## PtRu2Co4Nb5 (Imm2)
HISS results
theoretical band-gap energy: 0.00 eV

## tin(II) sulfide(110) slab (I4/m), 11.8 Å film
HSE06 results
theoretical band-gap energy: 1.96 eV
expt.: bulk SnS (Pnma): band gap 1.08 eV (300 K, optical absorption)

## Cu4ScP2, (11-20)-cut slab, about 8 Å thick (on the ordered crystal's own axes), with Au for the outermost Cu
HSE06 results
theoretical band-gap energy: 0.00 eV

## dimolybdenum carbide(11-20) slab (R-3m), 7.4 Å film
r2SCAN+SOC results
theoretical band-gap energy: 0.00 eV
expt.: bulk Mo2C (hexagonal, L'3 type, P63/mmc): band gap 0 eV (a metal, no gap)

## RhV(100) slab (Cmmm), 14.4 Å film
HSE06 results
theoretical band-gap energy: 0.00 eV

## cesium iodate (Pmn21)
PBEsol results
theoretical band-gap energy: 2.69 eV
expt.: CsIO3 (R3m): band gap 4.2 eV (powder)

## GdBiO4 (P21/c), (001) surface, 11.6 Å film
HSE06 results
theoretical band-gap energy: 1.76 eV

## RuNbTa2(110) slab (Fm-3m), 6.8 Å film
HISS+SOC results
theoretical band-gap energy: 0.00 eV

## GaAl3O4 (C2)
AK13 results
theoretical band-gap energy: 3.36 eV

## TaRh2Zn (I4/mmm), (100) surface, 4.1 Å film
HISS+SOC results
theoretical band-gap energy: 0.00 eV

## SnPbSTe (Pmm2)
LDA results
theoretical band-gap energy: 0.00 eV

## Y4P3Bi (Pm-3m)
HSE06 results
theoretical band-gap energy: 0.00 eV

## Al5CuRu4 (P4/mmm)
r2SCAN results
theoretical band-gap energy: 0.00 eV

## Ni2GaP (P21/c)
HSE06 results
theoretical band-gap energy: 0.00 eV

## Ga3Al5In4P6As6 (P1)
PBE0 results
theoretical band-gap energy: 2.20 eV

## KHBr2 (I4/mcm)
HSE06 results
theoretical band-gap energy: 5.55 eV

## Co2Sc3Si4(010) slab (C2/m), 7.8 Å film
PBEsol results
theoretical band-gap energy: 0.00 eV

## VCsCl6(110) slab (F-43m), 14.2 Å film
HSE06 results
theoretical band-gap energy: 2.07 eV

## Cd3Ce (I4/mmm)
HSE06 results
theoretical band-gap energy: 0.00 eV

## MgRh2Al (Fm-3m)
HSE06 results
theoretical band-gap energy: 0.00 eV

## Ga4Ir5Ru(101) slab (P4/mmm), 11.2 Å film
PBEsol results
theoretical band-gap energy: 0.00 eV

## Rb2MgFeH6 (P-3m1), (11-20) surface, 6.0 Å film
HSE06 results
theoretical band-gap energy: 2.27 eV

## Zn2RuHf3(110) slab (P4/mmm), 9.1 Å film
r2SCAN+SOC results
theoretical band-gap energy: 0.00 eV

## AuAsO3(100) slab (C2/m), 7.3 Å film
HSE06 results
theoretical band-gap energy: 1.14 eV